DFT results

Crystal, Symmetry, Functional, Remark, Result, experiment
ordered FrCs0.5K1.5I3, C2/m, r²SCAN, -, ρ_calc 3.846 g/cm3; mean nearest-neighbor separation 3.664 angstrom; unit-cell edge length a 9.104 angstrom; cell parameter along the b axis 15.77 angstrom; lattice parameter c 9.278 angstrom; conventional-cell β 109.1 deg, -
Al5P3Se3, Pmm2, HSE, -, ρ_calc 3.113 g/cm3; mean nearest-neighbor separation 2.364 angstrom; unit-cell edge length a 3.863 angstrom; cell parameter along the b axis 11.59 angstrom; lattice parameter c 5.534 angstrom; avg. distance from Al to its 4 NNs 2.387 angstrom, -
Ir6FeNb, P-6m2, r²SCAN, not the ground state, ρ_calc 18.80 g/cm3; mean nearest-neighbor separation 2.696 angstrom; unit-cell edge length a 5.499 angstrom; lattice parameter c 4.391 angstrom; avg. distance from Nb to its 12 NNs 2.740 angstrom; avg. distance from Fe to its 12 NNs 2.721 angstrom, -
ordered Cs0.5K0.5CaSb, P4mm, r²SCAN, -, ρ_calc 3.282 g/cm3; mean nearest-neighbor separation 3.375 angstrom; unit-cell edge length a 5.410 angstrom; lattice parameter c 8.569 angstrom; mean bond length between the Sb site and its 4 nearest neighbours 3.172 angstrom, -
Hf2N, Pnnm, GGA-PBEsol, -, ρ_calc 13.66 g/cm3; mean nearest-neighbor separation 2.221 angstrom; unit-cell edge length a 5.168 angstrom; cell parameter along the b axis 5.435 angstrom; lattice parameter c 3.213 angstrom; mean bond length between the Hf site and its 3 nearest neighbours 2.226 angstrom, -
Rh2AgSi, P4/mmm, r²SCAN, -, ρ_calc 10.09 g/cm3; mean nearest-neighbor separation 2.556 angstrom; unit-cell edge length a 2.867 angstrom; lattice parameter c 6.842 angstrom; mean bond length between the Ag site and its 14 nearest neighbours 2.951 angstrom, -
Sn3HfS7Se, R3m, r²SCAN, -, ρ_calc 4.808 g/cm3; mean nearest-neighbor separation 2.583 angstrom; unit-cell edge length a 7.461 angstrom; lattice parameter c 18.01 angstrom; mean bond length between the Hf site and its 6 nearest neighbours 2.571 angstrom, -
SrBa2Sb2, P-3m1, r²SCAN, -, ρ_calc 4.673 g/cm3; mean nearest-neighbor separation 3.475 angstrom; unit-cell edge length a 5.797 angstrom; lattice parameter c 7.397 angstrom; mean bond length between the Sb site and its 8 nearest neighbours 3.587 angstrom, -
Mg3Zn2Se5, R-3m, HSE, -, ρ_calc 5.008 g/cm3; mean nearest-neighbor separation 2.695 angstrom; unit-cell edge length a 3.830 angstrom; lattice parameter c 46.86 angstrom; mean bond length between the Se site and its 6 nearest neighbours 2.708 angstrom, -
Au3In, Pm-3m, r²SCAN, -, ρ_calc 15.92 g/cm3; mean nearest-neighbor separation 2.964 angstrom; unit-cell edge length a 4.191 angstrom; mean bond length between the Au site and its 12 nearest neighbours 2.964 angstrom, -
ordered CeCoSi1.5Ge1.5, C2, r²SCAN, -, ρ_calc 6.902 g/cm3; mean nearest-neighbor separation 2.409 angstrom; unit-cell edge length a 5.913 angstrom; cell parameter along the b axis 9.631 angstrom; lattice parameter c 5.917 angstrom; conventional-cell β 90.74 deg, -
TaHf3P4, P3m1, r²SCAN, -, ρ_calc 9.992 g/cm3; mean nearest-neighbor separation 2.553 angstrom; unit-cell edge length a 3.648 angstrom; lattice parameter c 12.12 angstrom; mean bond length between the Ta site and its 6 nearest neighbours 2.551 angstrom, -
Mg2CdZnO4, I-42m, r²SCAN, -, ρ_calc 4.709 g/cm3; mean nearest-neighbor separation 2.004 angstrom; unit-cell edge length a 4.708 angstrom; lattice parameter c 9.239 angstrom; mean bond length between the O site and its 4 nearest neighbours 2.030 angstrom, -
VNbO5, Pmn21, r2SCAN+D3(BJ), -, ρ_calc 4.081 g/cm3; mean nearest-neighbor separation 1.759 angstrom; unit-cell edge length a 3.691 angstrom; cell parameter along the b axis 4.012 angstrom; lattice parameter c 12.30 angstrom; avg. distance from V to its 5 NNs 1.844 angstrom, -
sodium peroxide, Immm, GGA-PBEsol, -, ρ_calc 2.467 g/cm3; mean nearest-neighbor separation 1.930 angstrom; unit-cell edge length a 3.572 angstrom; cell parameter along the b axis 4.846 angstrom; lattice parameter c 6.064 angstrom; mean bond length between the Na site and its 6 nearest neighbours 2.370 angstrom, "NaO (hexagonal, P-62m): density 2.6 g/cm³"
NiTaSi4, R-3m, r²SCAN, -, ρ_calc 6.614 g/cm3; mean nearest-neighbor separation 2.349 angstrom; unit-cell edge length a 3.681 angstrom; lattice parameter c 22.59 angstrom; mean bond length between the Ta site and its 8 nearest neighbours 2.644 angstrom, -
AgRhRu4, P-6m2, r²SCAN, -, ρ_calc 12.02 g/cm3; mean nearest-neighbor separation 2.609 angstrom; unit-cell edge length a 2.717 angstrom; lattice parameter c 13.29 angstrom; mean bond length between the Ag site and its 12 nearest neighbours 2.809 angstrom, -
ordered Cd0.25Hg0.75S0.75Te0.25, Pmn21, r²SCAN, -, ρ_calc 6.946 g/cm3; mean nearest-neighbor separation 2.593 angstrom; unit-cell edge length a 8.575 angstrom; cell parameter along the b axis 7.444 angstrom; lattice parameter c 7.027 angstrom; avg. distance from Hg to its 4 NNs 2.639 angstrom, -
GaScLi2Se4, I-4, r²SCAN, -, ρ_calc 3.693 g/cm3; mean nearest-neighbor separation 2.475 angstrom; unit-cell edge length a 5.924 angstrom; lattice parameter c 11.39 angstrom; mean bond length between the Se site and its 4 nearest neighbours 2.534 angstrom, -
SrPdSb, P-6m2, r²SCAN, -, ρ_calc 6.451 g/cm3; mean nearest-neighbor separation 2.912 angstrom; unit-cell edge length a 4.564 angstrom; lattice parameter c 4.506 angstrom; mean bond length between the Pd site and its 3 nearest neighbours 2.635 angstrom, -
VAuAl, P63/mmc, r²SCAN, not the ground state, ρ_calc 9.606 g/cm3; mean nearest-neighbor separation 2.637 angstrom; unit-cell edge length a 4.421 angstrom; lattice parameter c 5.614 angstrom; mean bond length between the V site and its 14 nearest neighbours 2.898 angstrom, -
GaAlAg3Sr, P63/mmc, r²SCAN, -, ρ_calc 6.787 g/cm3; mean nearest-neighbor separation 2.821 angstrom; unit-cell edge length a 5.786 angstrom; lattice parameter c 8.572 angstrom; avg. distance from Ga to its 6 NNs 2.717 angstrom; avg. distance from Al to its 6 NNs 2.717 angstrom, -
GaAl3Sb2As2, Pmm2, r²SCAN, -, ρ_calc 4.347 g/cm3; mean nearest-neighbor separation 2.533 angstrom; unit-cell edge length a 4.189 angstrom; cell parameter along the b axis 8.380 angstrom; lattice parameter c 5.921 angstrom; avg. distance from As to its 4 NNs 2.503 angstrom, -
Al4Ge, I4/m, r²SCAN, -, ρ_calc 3.673 g/cm3; mean nearest-neighbor separation 2.820 angstrom; unit-cell edge length a 6.368 angstrom; lattice parameter c 4.026 angstrom; mean bond length between the Ge site and its 12 nearest neighbours 2.853 angstrom, -
La6Pb3O2, I4/mmm, r²SCAN, -, ρ_calc 7.554 g/cm3; mean nearest-neighbor separation 2.730 angstrom; unit-cell edge length a 4.941 angstrom; lattice parameter c 26.78 angstrom; average Pb-site bond length (first coordination sphere) 3.459 angstrom, -
Mg2CuPd, P4/mmm, r²SCAN, -, ρ_calc 5.854 g/cm3; mean nearest-neighbor separation 2.721 angstrom; unit-cell edge length a 4.466 angstrom; lattice parameter c 3.109 angstrom; mean bond length between the Mg site and its 12 nearest neighbours 2.858 angstrom, -
HgLi4P2, R-3m, r²SCAN, -, ρ_calc 3.643 g/cm3; mean nearest-neighbor separation 2.483 angstrom; unit-cell edge length a 4.346 angstrom; lattice parameter c 24.28 angstrom; average Li-site bond length (first coordination sphere) 2.813 angstrom, -
TlAuMg4, I422, r²SCAN, -, ρ_calc 6.227 g/cm3; mean nearest-neighbor separation 2.896 angstrom; unit-cell edge length a 6.710 angstrom; lattice parameter c 5.906 angstrom; mean bond length between the Au site and its 10 nearest neighbours 2.907 angstrom, -
LaNiSi, I41md, r²SCAN, -, ρ_calc 6.115 g/cm3; mean nearest-neighbor separation 2.597 angstrom; unit-cell edge length a 4.192 angstrom; lattice parameter c 13.95 angstrom; mean bond length between the Ni site and its 3 nearest neighbours 2.373 angstrom, "a = 4.178, c = 14.066 Å (powder XRD)"
In2ZrSi, I4/mmm, r²SCAN, -, ρ_calc 7.181 g/cm3; mean nearest-neighbor separation 2.864 angstrom; unit-cell edge length a 4.050 angstrom; lattice parameter c 9.837 angstrom; mean bond length between the Si site and its 12 nearest neighbours 3.079 angstrom, -
LuNaO2, R3m, HSE, -, ρ_calc 6.974 g/cm3; mean nearest-neighbor separation 2.302 angstrom; unit-cell edge length a 3.313 angstrom; lattice parameter c 17.28 angstrom; mean bond length between the Lu site and its 6 nearest neighbours 2.246 angstrom, -
BeZnSeTe, R3m, r²SCAN, -, ρ_calc 5.100 g/cm3; mean nearest-neighbor separation 2.404 angstrom; unit-cell edge length a 4.007 angstrom; lattice parameter c 39.47 angstrom; mean bond length between the Be site and its 4 nearest neighbours 2.384 angstrom, -